Computed values

With PBE, we obtain for CrErSi3 (space group P6_3/mmc) a lattice parameter along the a axis of 5.831 Å and a c-axis length of 5.523 Å. With rVV10, we obtain for Sn2NbS6 (space group P-3m1) (at p = 6 GPa) a lattice parameter along the a axis of 3.560 Å, a c-axis length of 16.39 Å, a volumetric mass density of 4.825 g/cc, a mean nearest-neighbor separation of 2.545 Å, a minimum distance from Nb to its nearest neighbors of 2.520 Å and a distance from Nb to its farthest first-shell neighbor of 2.520 Å. Calculations on ordered Sn0.25Si0.25Ge0.5 (space group R3m) with PBEsol yield a lattice parameter along the a axis of 4.117 Å, a c-axis length of 40.49 Å, a volumetric mass density of 4.895 g/cc, a mean nearest-neighbor separation of 2.476 Å, a minimum distance from Si to its nearest neighbors of 2.389 Å and a distance from Si to its farthest first-shell neighbor of 2.486 Å. Calculations on GaInAg2S4 (space group I-4) (uniaxial strain ∥ [001]: -2.4%) with PBE yield a lattice parameter along the a axis of 5.902 Å, a c-axis length of 10.80 Å, a volumetric mass density of 4.664 g/cc, a mean nearest-neighbor separation of 2.402 Å, a minimum distance from Ga to its nearest neighbors of 2.314 Å and a distance from Ga to its farthest first-shell neighbor of 2.314 Å. Calculations on In2AuNi3 (space group I4mm) with PBEsol yield a lattice parameter along the a axis of 3.877 Å, a c-axis length of 12.45 Å, a volumetric mass density of 10.69 g/cc and a mean nearest-neighbor separation of 2.520 Å. Calculations on TiTa3NbC5 (space group Imm2) (-0.75% uniaxial strain along [001]) with PBE yield a lattice parameter along the a axis of 3.163 Å, a cell parameter along the b axis of 4.447 Å, a c-axis length of 15.64 Å, a volumetric mass density of 11.23 g/cc, a mean nearest-neighbor separation of 2.211 Å and a minimum distance from Ta to its nearest neighbors of 2.206 Å. With LDA, we obtain for SnHf3O8 (space group Amm2) (under biaxial strain of +2.4% in the (001) plane) a lattice parameter along the a axis of 3.600 Å, a cell parameter along the b axis of 7.273 Å, a c-axis length of 10.19 Å, a volumetric mass density of 9.736 g/cc, a mean nearest-neighbor separation of 2.056 Å and a minimum distance from Sn to its nearest neighbors of 2.052 Å. With PBE, we obtain for SrCo2As4 (space group Fddd) a lattice parameter along the a axis of 5.677 Å, a cell parameter along the b axis of 9.700 Å and a c-axis length of 21.01 Å. With PBEsol, we obtain for AlGaInN3 (space group Cm) (under biaxial strain of -0.5% in the (001) plane) a lattice parameter along the a axis of 12.00 Å, a cell parameter along the b axis of 3.244 Å, a c-axis length of 7.801 Å, a volumetric mass density of 5.732 g/cc, a mean nearest-neighbor separation of 1.946 Å and a minimum distance from Ga to its nearest neighbors of 1.901 Å. Calculations on Ti5ZrN4O6 (space group Cm) (under biaxial strain of -1% in the (001) plane) with PBE yield a lattice parameter along the a axis of 9.923 Å, a cell parameter along the b axis of 3.848 Å, a c-axis length of 10.05 Å, a volumetric mass density of 4.178 g/cc, a mean nearest-neighbor separation of 1.971 Å and a minimum distance from Zr to its nearest neighbors of 1.994 Å. With PBE, we obtain for VTiGe2Si2 (space group F222) (uniaxial strain ∥ [100]: -1.6%) a lattice parameter along the a axis of 4.750 Å, a cell parameter along the b axis of 8.358 Å, a c-axis length of 8.632 Å, a volumetric mass density of 5.818 g/cc, a mean nearest-neighbor separation of 2.552 Å and a minimum distance from Si to its nearest neighbors of 2.543 Å. Calculations on Ti2CN (space group R-3m) (under biaxial strain of +2.25% in the (0001) plane) with LDA yield a lattice parameter along the a axis of 3.047 Å, a c-axis length of 14.44 Å, a volumetric mass density of 5.222 g/cc, a mean nearest-neighbor separation of 2.131 Å, a minimum distance from N to its nearest neighbors of 2.133 Å and a distance from N to its farthest first-shell neighbor of 2.133 Å. Calculations on Pb5SSe2Te2 (space group R3m) with PBEsol yield a lattice parameter along the a axis of 4.382 Å, a c-axis length of 53.61 Å, a volumetric mass density of 8.276 g/cc, a mean nearest-neighbor separation of 3.063 Å, a minimum distance from Se to its nearest neighbors of 3.055 Å and a distance from Se to its farthest first-shell neighbor of 3.068 Å. Calculations on GaAlSc4N6 (space group C2/m) (under biaxial strain of +0.8% in the (001) plane) with PBEsol yield a lattice parameter along the a axis of 5.450 Å, a cell parameter along the b axis of 9.245 Å, a c-axis length of 5.395 Å, a volumetric mass density of 4.711 g/cc, a mean nearest-neighbor separation of 2.143 Å and a minimum distance from N to its nearest neighbors of 2.118 Å. With PBE, we obtain for Rb6NiHgBi4 (space group Pmmn) a lattice parameter along the a axis of 5.843 Å, a cell parameter along the b axis of 15.88 Å and a c-axis length of 12.02 Å. With PBE, we obtain for Ge11Si (space group Cm) a lattice parameter along the a axis of 21.07 Å, a cell parameter along the b axis of 4.062 Å, a c-axis length of 7.026 Å, a volumetric mass density of 4.843 g/cc, a mean nearest-neighbor separation of 2.474 Å and a conventional unit-cell parameter β of 109.4 degrees. With PBEsol, we obtain for Sn2AlAgNa4 (space group C2/m) (uniaxial strain ∥ [001]: -1%) a lattice parameter along the a axis of 7.865 Å, a cell parameter along the b axis of 9.561 Å, a c-axis length of 5.498 Å, a volumetric mass density of 3.732 g/cc, a mean nearest-neighbor separation of 2.959 Å and a minimum distance from Ag to its nearest neighbors of 2.749 Å. With PBEsol, we obtain for Zr2SrBaO6 (space group Pmm2) a lattice parameter along the a axis of 4.152 Å, a cell parameter along the b axis of 8.298 Å, a c-axis length of 4.173 Å, a volumetric mass density of 5.814 g/cc, a mean nearest-neighbor separation of 2.206 Å and a minimum distance from O to its nearest neighbors of 2.038 Å. Calculations on AlVSe4 (space group Cmmm) (at 5 GPa) with LDA yield a lattice parameter along the a axis of 8.082 Å, a cell parameter along the b axis of 8.309 Å, a c-axis length of 3.458 Å, a volumetric mass density of 5.631 g/cc, a mean nearest-neighbor separation of 2.393 Å and an average nearest-neighbor distance at the 6-coordinate Al site of 2.425 Å. Calculations on SrPSe3 (space group P2_1/c) (under biaxial strain of +0.75% in the (001) plane) with PBE yield a lattice parameter along the a axis of 7.175 Å, a cell parameter along the b axis of 7.956 Å, a c-axis length of 11.97 Å, a volumetric mass density of 4.213 g/cc, a mean nearest-neighbor separation of 2.411 Å and a minimum distance from Sr to its nearest neighbors of 3.211 Å. Experimentally, SrPSe3 (P21/c) has a = 6.963 Å (single crystal, single-crystal X-ray diffraction, on the paper's own axes). Calculations on Re2KS6 (space group Fd-3m) (at p = 8 GPa) with PBE yield a lattice parameter along the a axis of 11.63 Å, a volumetric mass density of 5.105 g/cc, a mean nearest-neighbor separation of 2.421 Å and an average nearest-neighbor distance at the 6-coordinate Re site of 2.311 Å. With r2SCAN, we obtain for Cu2SrO3 (space group Cmmm) (at p = 4.5 GPa) a lattice parameter along the a axis of 3.895 Å, a cell parameter along the b axis of 11.43 Å, a c-axis length of 3.397 Å, a volumetric mass density of 5.772 g/cc, a mean nearest-neighbor separation of 1.998 Å and a minimum distance from Sr to its nearest neighbors of 2.584 Å. Measurements on Cu2SrO3 (Cmmm) find a = 3.931, b = 11.563, c = 3.493 Å (powder, diffraction, on the paper's own axes). With PBEsol, we obtain for ordered Mg0.6Zn0.4O (space group R-3m) (uniaxial strain ∥ [0001]: +1.5%) a lattice parameter along the a axis of 2.991 Å, a c-axis length of 37.08 Å, a volumetric mass density of 4.920 g/cc, a mean nearest-neighbor separation of 2.115 Å, a minimum distance from Mg to its nearest neighbors of 2.105 Å and a distance from Mg to its farthest first-shell neighbor of 2.121 Å. Calculations on InScO3 (space group R3c) with PBEsol yield a lattice parameter along the a axis of 5.410 Å, a c-axis length of 14.44 Å, a volumetric mass density of 5.657 g/cc, a mean nearest-neighbor separation of 2.074 Å, a minimum distance from Sc to its nearest neighbors of 2.061 Å and a distance from Sc to its farthest first-shell neighbor of 2.194 Å. With rev-vdW-DF2, we obtain for MoHfS3Te (space group P3m1) (under biaxial strain of +1% in the (0001) plane) a lattice parameter along the a axis of 3.473 Å, a c-axis length of 12.47 Å, a volumetric mass density of 6.354 g/cc, a mean nearest-neighbor separation of 2.549 Å, a minimum distance from Hf to its nearest neighbors of 2.541 Å and a distance from Hf to its farthest first-shell neighbor of 2.560 Å. Calculations on In8AsPSb6 (space group Imm2) with r2SCAN yield a lattice parameter along the a axis of 9.074 Å, a cell parameter along the b axis of 9.087 Å, a c-axis length of 12.86 Å, a volumetric mass density of 5.498 g/cc, a mean nearest-neighbor separation of 2.723 Å and a minimum distance from Sb to its nearest neighbors of 2.787 Å. With PBEsol, we obtain for tetragonal spinel zinc manganite (uniaxial strain ∥ [001]: -1.2%) (remark: not the ground state) a lattice parameter along the a axis of 5.713 Å, a c-axis length of 9.180 Å, a volumetric mass density of 5.303 g/cc, a mean nearest-neighbor separation of 1.929 Å, a minimum distance from O to its nearest neighbors of 1.922 Å and a distance from O to its farthest first-shell neighbor of 1.968 Å. When unstrained ZnMn2O4 (hetaerolite, I41/amd) is measured, a = 5.722 Å and the density is 5.252 g/cm³ (X-ray density). With PBEsol, we obtain for HfZr2N3 (space group P-3m1) a lattice parameter along the a axis of 3.201 Å, a c-axis length of 7.877 Å, a volumetric mass density of 9.574 g/cc and a mean nearest-neighbor separation of 2.251 Å. Calculations on Sn2NiAg5 (space group Pmmn) (under biaxial strain of -1.6% in the (100) plane) with PBEsol yield a lattice parameter along the a axis of 4.733 Å, a cell parameter along the b axis of 5.654 Å, a c-axis length of 10.11 Å, a volumetric mass density of 10.26 g/cc, a mean nearest-neighbor separation of 2.798 Å and a minimum distance from Ag to its nearest neighbors of 2.797 Å. Calculations on fcc gold with PBEsol yield a lattice parameter along the a axis of 4.080 Å, a volumetric mass density of 19.27 g/cc and a mean nearest-neighbor separation of 2.885 Å. Experimentally, it has a = 4.07 Å (face-centered cubic, 293 K, printed as angstrom, possibly old kX scale) and a density of 19.3 g/cm³ (pure). With r2SCAN, we obtain for Zn2CdMgS4 (space group P3m1) a lattice parameter along the a axis of 3.936 Å, a c-axis length of 12.96 Å, a volumetric mass density of 3.778 g/cc, a mean nearest-neighbor separation of 2.376 Å, a minimum distance from Zn to its nearest neighbors of 2.327 Å and a distance from Zn to its farthest first-shell neighbor of 2.387 Å. Calculations on chalcopyrite CuGaSe2 (space group I-42d) (+1% biaxial strain in the (001) plane) with PBE yield a lattice parameter along the a axis of 5.729 Å, a c-axis length of 11.13 Å, a volumetric mass density of 5.293 g/cc, a mean nearest-neighbor separation of 2.448 Å, a minimum distance from Se to its nearest neighbors of 2.439 Å and a distance from Se to its farthest first-shell neighbor of 2.476 Å. When unstrained CuGaSe2 (chalcopyrite, I-42d) is measured, a = 5.618, c = 11.01 Å (298 K) and the density is 5.56 g/cm³.